Simulation summary

Formula	Space group	System	Functional	Remark	Result	observed
ferrite (iron)	-	ε_biax = +2% in the (001) plane	MEAM (force field)	-	volume 12.0 Å³/atom	unstrained Fe (Im-3m): volume = 11.77 Å³/atom (300 K, diffraction)
Pb2Cd2SnTe5	No. 160	ε_biax = +1.5% in the (0001) plane, all other strains zero	r²SCAN	-	energy relative to the unstrained cell 4.160 meV/atom; mean in-plane stress, positive in tension 1.478 GPa	-
ZrVN2	No. 123	-	GGA-PBE	-	density of states within about 0.2 eV of the Fermi level 0.736 states/eV per atom; mean Fermi velocity 3.669 10⁵ m/s; spin polarisation near the Fermi level 47.31 %; largest spin moment on one atom 1.233 μB	-
GeSiN2O	No. 9	-	GGA-PBEsol	-	formation energy -1.17 eV/atom	-
SrHgF3	No. 161	-	PET-MAD-S 1.6 (machine-learned potential)	-	volume 19.0 Å³/atom	-
WSiC2	No. 156	-	GGA-PBEsol	doubtful: it includes the strain energy of another functional's geometry	formation energy 0.31 eV/atom	-
Sc3B4N7	No. 8	at p = 2 GPa	rVV10	-	hole mass (harmonic mean over directions) 0.946 m_e	-
NbTiGeSi3	No. 5	-	GGA-PBE	-	mean distance from the Nb site to its 10 nearest neighbours 2.733 Å	-
Co3O4 (cobalt(II,III) oxide)	No. 227	ε_biax = +2.4% in the (111) plane, all other strains zero	GGA-PBEsol	-	net magnetic moment 0.00 μB/atom	-
SnReSe4	No. 156	-	GGA-PBE	-	theoretical band gap 0.00 eV	-
Ba4Ta2O9	No. 176	ε_biax = +1.2% in the (0001) plane	r²SCAN	-	theoretical smallest direct gap 4.591 eV	-
cubic LaAlO3	Pm-3m	-0.8% uniaxial strain along [111]	GGA-PBE	-	energy relative to the unstrained cell 0.833 meV/atom; uniaxial stress, positive in tension -2.904 GPa	-
zinc-blende SiGe	-	-	r²SCAN	-	shear modulus (Hill average) 64.32 GPa; Young's modulus (Hill average) 154.1 GPa; energy relative to the Pmm2 structure 2.83 meV/atom; Poisson's ratio (Hill average) 0.198; Vickers hardness (empirical estimate) 9.712 GPa	-
anticotunnite sodium sulfide	-	-	PET-OMat-S (machine-learned potential)	-	volume 21.8 Å³/atom	Na2S (Fm-3m): volume = 23.39 Å³/atom (diffraction)
Al6P5As	No. 8	constrained to the Ga6P5As lattice	r²SCAN	-	hole mass (harmonic mean over directions) 0.393 m_e	-
MgSiTa2O8	No. 3	-	MACE-MPA-0 (machine-learned potential)	-	volume 10.4 Å³/atom	-